Calculated properties

monoclinic Sr2Ga3Al5 (space group P2, No. 3), under uniaxial strain of -1.2% in the [001] direction by optB88-vdW => near-Fermi-level density of states (DOS, window half-width ≈ 0.2 eV) 0.217 states/eV per atom
B1 RbBr by revPBE => volume 47.0 Å^3/atom [experiment: volume = 40.65 Å³/atom (diffraction)]